| Formula | Symmetry | System | expt. | Functional | Remark | Result |
|---|---|---|---|---|---|---|
| Mg2BeZnSe4 | I-42m | - | - | DFT-r2SCAN | - | atomic volume 22.9 Å³/atom |
| calcium tin telluride CaSn2Te3 | Immm | - | - | DFT (LDA) | - | calculated band gap 0.54 eV |
| YGa4BN6 | P3m1 | - | - | DFT (LDA) | - | harmonic average of the effective mass of holes over crystal directions 1.171 mₑ |
| VPt3Zn2 | P4/mmm | - | - | DFT-PBEsol | - | density of electronic states g(E) within roughly 0.2 eV on either side of the Fermi level 0.510 states/eV per atom; Hill shear modulus 91.60 GPa; Young's modulus (Voigt–Reuss–Hill average) 241.1 GPa; C11 400.9 GPa; C12 103.7 GPa; C13 168.9 GPa |
| SiGe | R-3m | +2% equibiaxial strain in (11-20) | - | DFT-PBEsol | - | strain-induced change in total energy 9.491 meV per atom; mean in-plane normal stress in the tension-positive convention 3.470 GPa |
| cesium potassium sodium telluride CsKNa2Te2 | P-3m1 | - | - | DFT-PBEsol | - | harmonic average of the effective mass of holes over crystal directions 0.609 mₑ; Hill shear modulus 10.64 GPa; Young's modulus (Voigt–Reuss–Hill average) 26.04 GPa; C11 36.68 GPa; C12 10.88 GPa |
| B20 CrSi | - | - | - | DFT-HSE06 | - | lowest optical-branch frequency at the BZ center (negative for an imaginary mode) -124.8 cm^-1 |
| Li | Im-3m | - | volume 21.05 Å³/atom (20 K, diffraction) | DFT-r2SCAN | - | atomic volume 21.0 Å³/atom |
| Rb2TeO3 | P321 | ε_biax = +1.5% in the (0001) plane, all other strains zero | - | DFT-PBEsol | without LO-TO splitting | ω_max(Γ) 739 cm^-1 |
| Mg2Zn3S3Te2 | R3m | +2% strain applied along the [1-100] axis | - | DFT-HSE06 | - | lowest optical-branch frequency at the BZ center (negative for an imaginary mode) 29.69 cm^-1 |
| Ba2BO3Br | P321 | - | - | DFT-r2SCAN | - | highest zone-center phonon frequency of the computed cell 1226 cm^-1 |
| rock salt SrO | - | +1.5% strain applied along the [001] axis | - | DFT-PBEsol | - | lowest optical-branch frequency at the BZ center (negative for an imaginary mode) 167.5 cm^-1 |
| MnIn4 intermetallic | Im-3m | - | - | DFT-PBEsol | - | atomic volume 22.8 Å³/atom |
| NaLiSO4 | I-4 | - | - | DFT-PBEsol | - | E_f -1.93 eV per atom |
| RhCu intermetallic | P4/nmm | - | - | optB86b-vdW | - | density of electronic states g(E) within roughly 0.2 eV on either side of the Fermi level 1.030 states/eV per atom; average vF 2.855 10⁵ m/s |
| Cd2Zn4S2TeSe3 | C2 | on the lattice of Mg2Zn4S2TeSe3 | - | DFT-r2SCAN | - | mean nearest-neighbour distance 2.435 Å; avg. NN distance at the Cd site (4 neighbors) 2.562 Å |
| Na4Be4As3P | Imm2 | - | - | PET-MAD-S 1.6+D3(BJ) (machine-learned potential) | - | E_f -0.55 eV per atom |
| lanthanum iron aluminum carbide La2Fe2Al2C | C2/m | - | - | HSE12s | - | lowest optical-branch frequency at the BZ center (negative for an imaginary mode) 114.8 cm^-1 |
| Au4In7Pd | P-43m | - | - | AM05 | - | E_f -0.19 eV per atom |
| LiSnN | P63mc | - | - | MACE-MPA-0 (machine-learned potential) | - | atomic volume 15.0 Å³/atom |
| Ti2CoAl3 intermetallic | R-3m | pressure: 4 GPa | - | DFT-HSE06 | - | lowest optical-branch frequency at the BZ center (negative for an imaginary mode) 119.7 cm^-1 |
| yttrium lutetium gallium telluride YLuGa2Te6 | Cm | - | - | HSE06+D3(BJ) | - | harmonic average of the effective mass of holes over crystal directions 0.299 mₑ; Hill shear modulus 16.07 GPa; Young's modulus (Voigt–Reuss–Hill average) 41.30 GPa; highest zone-center phonon frequency of the computed cell 234.9 cm^-1; ΔE_mix vs. Cmc21 LuGaTe3 and Cmc21 YGaTe3 0.247 meV per atom; νH 0.285 |
| Au2ZnSiTe4 | I-4 | - | - | DFT-r2SCAN | - | atomic volume 29.2 Å³/atom |
| Sr2FeNbO6 | Fm-3m | - | band gap 2.06 eV (cubic double perovskite) | WC | not the ground state; doubtful: the run may have ended in a false, metastable or unconverged electronic or spin state | calculated band gap 0.00 eV |